DFT (LDA) run on Bi6 Se1 Te5 in P3m1, no. 156, biaxially strained by -3% in the (0001) plane (remark: doubtful: the gap is so narrow that the bands may be crossed or inverted) finished: theoretical direct band gap = 0.167 eV
HSE06@PBE run on calcium carbonate in Pnma, no. 62, biaxially strained by +2% in the (010) plane finished: theoretical direct band gap = 6.848 eV
GW (G0W0 from PBEsol) run on InGa3Se3S in P3m1, at 4.5 GPa finished: theoretical direct band gap = 1.509 eV
HSE06@PBE run on Cs2Pb2Br5I in Cmmm, +1.6% biaxial strain in the (010) plane finished: theoretical direct band gap = 2.106 eV
HSE06@PBE run on Ge3SiO8 in C2/m, +2.25% uniaxial strain along [100], other dimensions held finished: theoretical direct band gap = 3.913 eV
DFT-r2SCAN run on ordered Ge0.625Si0.375 in Pmm2, no. 25, +1.5% strain along [100], no Poisson relaxation finished: theoretical direct band gap = 0.748 eV
GW (G0W0 from PBE) run on ordered Ga0.75Al0.25N in P3m1, no. 156 finished: theoretical direct band gap = 3.333 eV; vs measured: Ga0.75Al0.25N (alloy, P63mc): band gap 3.95 eV (film, 106 nm, 300 K, spectroscopic ellipsometry)
DFT-r2SCAN run on ordered Hg0.375Zn0.625S in Pm, no. 6, +2% strain applied along the [010] axis finished: theoretical direct band gap = 1.216 eV
DFT-HSE06 run on Ca2ScNbO6 in P4/mmm, on the lattice of Sr2ScNbO6 finished: theoretical direct band gap = 2.823 eV
DFT-r2SCAN run on Cd5 S5 Se1 Zn1 in P3m1, no. 156, at 0.5 GPa finished: theoretical direct band gap = 1.241 eV
HSEsol run on Cu2InScO4 in P-3m1 finished: theoretical direct band gap = 3.019 eV
HSE06@PBE run on zincblende hafnium carbide (remark: doubtful: the step to a band edge, which was taken from another method's bands, may not hold here) finished: theoretical direct band gap = 0.917 eV